DFT-r2SCAN run on orthorhombic ordered In0.875Ga0.125P (Fmm2, No. 42) finished: lattice constant a = 8.276 Å, lattice constant b = 16.55 Å, lattice constant c = 11.68 Å
DFT-PBEsol run on tetragonal Ge3C2 (I-4m2, No. 119), In substituting for Ge (In_Ge) (site 1 of 4), 8.33% In substitution finished: density of states within about 0.4 eV of the Fermi level = 0.091 states/eV per atom
DFT-HSE06 run on triclinic Co2Ni5RuGe2Si6 (P1, No. 1) finished: density of states within about 0.4 eV of the Fermi level = 0.260 states/eV per atom
r²SCAN+rVV10 run on tetragonal BiNbO4 (bismuth niobate) (I4_1/a, No. 88) finished: volume = 13.2 Å³/atom; vs lab value: BiNbO4 (P-1): volume 13.55 Å³/atom (diffraction)
PET-OMat-S (machine-learned potential) run on B4Si4Ge4AsP3 (P-4) finished: volume = 16.5 Å³/atom
optB88-vdW run on tetragonal ordered Ba0.75Ca0.25 (110) (P4/mmm, No. 123), slab thickness = 6.8 Å (remark: doubtful: it includes the strain energy of another functional's geometry) finished: surface energy = 0.38 J/m2
vdW-DF2 run on tetragonal CaSnSeS (I-4m2, No. 119) finished: volume = 27.8 Å³/atom
DFT-PBEsol run on Sr2FeAuO6 (R-3), (11-20) surface, 5.6 Å film (remark: not the ground state) finished: electron affinity = 4.94 eV
DFT (LDA) run on tetragonal BaZrN2 (100) (P4/nmm, No. 129), slab thickness = 6.2 Å (remark: doubtful: it includes the strain energy of another functional's geometry) finished: surface energy = 1.29 J/m2
DFT-HSE06 run on trigonal Cs2ThI6 (0001) (P-3m1, No. 164), slab thickness = 20.5 Å finished: ionization energy = 6.53 eV
DFT-PBEsol run on tetragonal Pd5Ag4 (I4/mmm, No. 139), neutral Ag-on-Pd antisite defect (Ag_Pd) (next to 6 Ag and 6 Pd), Ag-rich environment, 27 atoms per supercell finished: defect formation energy = -0.13 eV
DFT-PBEsol run on rhombohedral Co2Ni2Cu3 (R-3m, No. 166) finished: transverse speed of sound in a polycrystal = 3.016 km/s, elastic Debye temperature = 455.1 K
DFT-r2SCAN run on orthorhombic BaAg5Ga2 (Immm, No. 71) finished: volume = 21.4 Å³/atom
DFT-PBEsol run on triclinic W2Mo13 (P-1, No. 2), neutral missing W atom (V_W), Mo-rich environment, 30 atoms per supercell finished: defect formation energy = 3.10 eV
DFT-HSE06 run on monoclinic HfTa2MoC4 (C2/m, No. 12) finished: density of states within about 0.2 eV of the Fermi level = 0.295 states/eV per atom
DFT-PBEsol run on TaNbRu6 (P4/mmm) finished: volume = 14.3 Å³/atom
DFT-PBEsol run on monoclinic RbAuCl4 (rubidium tetrachloroaurate) (C2/c, No. 15), Pt substituting for Au (Pt_Au), 1 of 6 replaced finished: net spin moment of the cell = 1 μB, largest spin moment on one atom = 0.430 μB
PET-OMat-S (machine-learned potential) run on orthorhombic BaSrSi3 (Amm2, No. 38) finished: highest zone-centre vibration of the computed cell = 425.4 cm⁻¹
BEEF-vdW run on trigonal ordered NbMoS1.5Se2.5 (P3m1, No. 156), Te substituting for Se (Te_Se) (site 2 of 5), 1 of 15 replaced (remark: doubtful: it includes the strain energy of another functional's geometry) finished: substitution energy = 0.58 eV
DFT-PBEsol run on MgIn2Ga9 (P4/mmm), Pb substituting for In, 1 in 8 (remark: doubtful) finished: substitution energy = 0.21 eV
PBEsol+DMFT run on HfMnIrRh (F-43m) finished: largest lasting moment of a d shell in the paramagnet = 3.974 μB, largest instantaneous moment of a d shell = 4.071 μB
PET-OMat-S (machine-learned potential) run on rhombohedral Ti2Pd2Sn (R-3m, No. 166) finished: elastic constant C11 = 212.4 GPa, elastic constant C12 = 108.9 GPa, elastic constant C13 = 87.03 GPa, elastic constant C33 = 215.5 GPa, elastic constant C44 = 29.00 GPa
SevenNet-l3i5 (machine-learned potential) run on SrGaF5 (C2/c) finished: energy of formation = -3.25 eV/atom
DFT (LDA) run on monoclinic AuAsTe (100) (P2_1/c, No. 14), slab thickness = 12.3 Å (remark: doubtful: it includes the strain energy of another functional's geometry) finished: surface energy = 0.57 J/m2
PBEsol+DMFT run on tetragonal MoMnIr2 (P4/mmm, No. 123) finished: largest lasting moment of a d shell in the paramagnet = 1.157 μB, largest instantaneous moment of a d shell = 2.313 μB
WC run on La2Si2O7 (C2/m), F substituting for O (site 1 of 3), 1 in 21 (remark: doubtful: the run may have ended in a false, metastable or unconverged electronic or spin state) finished: net spin moment of the cell = 0.000 μB, largest spin moment on one atom = 0.000 μB
DFT-r2SCAN run on orthorhombic Sr2CuO3 (distrontium cuprate) (Immm, No. 71), Pd substituting for Cu (Pd_Cu), 1 of 5 replaced finished: density of states within about 0.4 eV of the Fermi level = 0.105 states/eV per atom
r²SCAN+D3(BJ) run on VTaCSe2 (P3m1) finished: energy of formation = -0.83 eV/atom
EAM (force field) run on hexagonal AuAg (11-20) (P-6m2, No. 187), slab thickness = 8.6 Å finished: surface energy = 1.12 J/m2
PBEsol+DMFT run on tetragonal CoPtNi2 (I-4m2, No. 119) finished: largest lasting moment of a d shell in the paramagnet = 1.431 μB, largest instantaneous moment of a d shell = 1.837 μB
DFT-PBEsol run on CrMn2Si (Fm-3m), (110) surface, 5.9 Å film (remark: doubtful) finished: surface energy = 2.90 J/m2
DFT-r2SCAN run on tetragonal VPd2Au2 (110) (I4/mmm, No. 139), slab thickness = 5.9 Å finished: mean distance to the nearest neighbour = 2.663 Å, distance between the film's outermost nuclei = 4.043 Å, shortest distance between two atoms = 2.500 Å